Computed values

Calculations on orthorhombic Li2Si3O7 (lithium trisilicate) in Pbcm (uniaxial strain ε = -0.8% along [100]) with r2SCAN+rVV10 yield an atomic volume of 11.8 Å^3/atom. In experiments on unstrained Li2Si3O7 (Pbcm), the volume is 11.95 Å³/atom (298 K, diffraction).